Computed values

r2SCAN predicts that ordered Cd₀.₅Zn₀.₅Te (R3m, No. 160) has a computed bandgap of 1.34 eV.

r2SCAN predicts that AlPt (P2₁3, No. 198) (in the MgPt lattice) has a computed bandgap of 0.00 eV. In the lab, unstrained AlPt (cubic chiral B20 (FeSi type), P213) shows a band gap of 0 eV (metallic, no gap).

HSE06 predicts that HfAsI (P3m1, No. 156) ((0001) plane strained biaxially by -1%) has a computed bandgap of 1.89 eV.

rev-vdW-DF2 predicts that W3MoSe6Te2 (Pmm2) has a computed bandgap of 0.69 eV.

GW (G₀W₀@PBE) predicts that rock-salt cesium chloride (Fm-3m, No. 225) has a computed bandgap of 7.59 eV. As measured, CsCl (Pm-3m) has a band gap of 8.3 eV.

PBE+D3 predicts that In₃Ga₂AlAsN₅ (P3m1, No. 156) has a computed bandgap of 0.00 eV.

AM05 predicts that ordered Zn₀.₂₅Cd₀.₇₅S (Cm, No. 8) has a computed bandgap of 1.34 eV.

PW91 predicts that silver sulphide (Cmcm, No. 63) (remark: doubtful: it relaxed to a cell whose proportions differ from the given one's by over 8%) has a computed bandgap of 1.03 eV. Experimentally, Ag2S (α, monoclinic) has a band gap of 1.0 eV (298 K, approximate).

optB88-vdW predicts that 3R-WS2 (R3m) (-1% biaxial strain in the (10-10) plane) has a computed bandgap of 1.01 eV. Experiment gives unstrained WS2 (3R, R3m) an optical gap of 2.07 eV.

LDA gives ordered Cd₀.₅Hg₀.₅O (P4/mmm, No. 123) (under uniaxial strain of +1.5% in the [100] direction) a computed bandgap of 0.00 eV.

PBE predicts that ScInSi₂O₇ (C2, No. 5) (sheared by +4.5% between the [010] and [001] axes) has a computed bandgap of 3.45 eV.

PBE+D3(BJ) gives CdSnO2 (Imma) a computed bandgap of 0.53 eV.

PBE0 gives ordered GaTe₀.₂₅Se₀.₂₅S₀.₅ (P3m1, No. 156) (biaxially strained by -3% in the (0001) plane, cell otherwise fixed) a computed bandgap of 1.41 eV.

LDA predicts that CoAg (R-3m) (+2.25% uniaxial strain along [0001]) has a computed bandgap of 0.00 eV.

r2SCAN gives HfSiO4 (C2/m) a computed bandgap of 5.41 eV. As measured, HfSiO4 (amorphous) has a band gap of 6.0 eV.

GW (G₀W₀@PBE) predicts that ordered In₀.₅Al₀.₅Sb (P3m1, No. 156) (under uniaxial strain of -1% in the [11-20] direction) has a computed bandgap of 0.90 eV.

GW (G₀W₀@PBE) predicts that CsGeBr2I (Amm2) has a computed bandgap of 1.63 eV.

PBE predicts that Ba₂ZrNbO₆ (Fm-3m, No. 225) has a computed bandgap of 0.00 eV.

LDA predicts that Ag₂CuO₃ (C2/c, No. 15) (under uniaxial strain of +3% in the [100] direction) has a computed bandgap of 0.00 eV.

HSE03 predicts that In4Se3 (Pnnm) (+2.4% biaxial strain in the (001) plane) (remark: doubtful: the step to a band edge, which was taken from another method's bands, may not hold here) has a computed bandgap of 0.35 eV. As measured, unstrained In4Se3 (Pnnm) has a band gap of 0.65 eV (approximate).

HSE06 predicts that KBiRu₂O₆ (Imm2, No. 44) (under uniaxial strain of -4.5% in the [001] direction) has a computed bandgap of 0.00 eV.

r2SCAN gives AuAg7InSn (Pm) (-0.8% uniaxial strain along [001]) a computed bandgap of 0.00 eV.

PBE0 gives NaLiNb2O6 (R3) (+0.75% shear strain between [0001] and [11-20]) a computed bandgap of 5.31 eV.

GW (G₀W₀@PBE) predicts that ordered InTe₀.₅Se₀.₅ (R3m, No. 160) (remark: doubtful: the result may have an error that comes from the set-up or the analysis) has a computed bandgap of 0.16 eV.

vdW-DF-cx gives AuAgHg₂ (Pmm2, No. 25) ((001) plane strained biaxially by -2.25%) a computed bandgap of 0.00 eV.

r²SCAN+rVV10 gives MoAl₂ (I4₁/amd, No. 141) a computed bandgap of 0.00 eV. In the lab, MoAl2 (phase not stated) shows a band gap of 0 eV (metallic, no gap).

PBE gives Ta2Nb2As4SbP3 (Cm) (-0.5% biaxial strain in the (010) plane) a computed bandgap of 0.00 eV.

PBEsol gives ordered CuGa₀.₅Al₀.₅Te₂ (I-4, No. 82) (biaxially strained by +1% in the (001) plane, cell otherwise fixed) a computed bandgap of 0.57 eV. Measurements on CuGa0.5Al0.5Te2 (alloy, I-42d) find a band gap of 1.65 eV (film, optical absorption).

PBE+SOC predicts that LiAg₃Cl₂Br₂ (P4mm, No. 99) (under uniaxial strain of +2% in the [100] direction) has a computed bandgap of 1.06 eV.

r2SCAN gives lithium osmate (R-3c, No. 167) ((10-10) plane strained biaxially by +3%) a computed bandgap of 0.00 eV.

r2SCAN predicts that SrLa₂Sn₃O₉ (P-3m1, No. 164) (under 10 GPa pressure) has a computed bandgap of 0.00 eV.

PBE predicts that TaReSe₃Te (P3m1, No. 156) (under 6 GPa pressure) has a computed bandgap of 0.00 eV.